Computed values

According to Boltzmann equation in r²SCAN+rVV10, 2H-MoSe₂ has a Wigner coherence term as a fraction of the total lattice thermal conductivity at 300 K (r2SCAN, Boltzmann transport) of 0.08 %, a r2SCAN+rVV10 anisotropy ratio (max/min) of the lattice thermal conductivity at 300 K of 29.9, a minimum over directions of the lattice thermal conductivity κ_l at 300 K from r2SCAN Boltzmann transport of 1.64 W/mK, a mean fractional phonon linewidth ⟨Γ/ω⟩ at T = 300 K from vdW-corrected r²SCAN of 0.3 % and a r2SCAN BTE lattice thermal conductivity at 300 K, averaged over x, y and z of 33.26 W/mK. Experimentally, it has a thermal conductivity of 30 W/(m K) (in the basal plane, 295 K, frequency-domain magneto-optical Kerr effect).